First-principles data

## Na5AuBi2 (C2/m)
HSE06 results
computed band-gap energy: 0.54 eV

## Ca2Zr5O12 (P1)
PBE results
computed band-gap energy: 4.08 eV

## LiLaTe2 (I41/amd)
r²SCAN+rVV10 results
computed band-gap energy: 1.51 eV

## CsAgSe (Pnma)
HSE06 results
computed band-gap energy: 3.03 eV

## KMnRuBr6 (P312)
r²SCAN+U+rVV10 results
computed band-gap energy: 0.45 eV

## K2AuI (Fm-3m)
HSE06 results
computed band-gap energy: 2.95 eV

## Fe2NiB (Pnma)
PBE results
computed band-gap energy: 0.00 eV

## La2MoO6 (C2/m)
r2SCAN results
computed band-gap energy: 1.77 eV
experiment: La2MoO6 (I-42m): band gap = 3.65 eV (powder, absorption edge from reflection spectrum)

## Rb2NaTmCl6 (Fm-3m)
r²SCAN+rVV10 results
remark: 4f levels left out
computed band-gap energy: 5.87 eV

## FeVO3 (R-3)
r²SCANh results
computed band-gap energy: 0.98 eV

## SiPS (Cmm2)
r²SCAN+rVV10 results
computed band-gap energy: 1.45 eV

## CsKCl2 (Fm-3m)
r²SCAN0 results
computed band-gap energy: 7.50 eV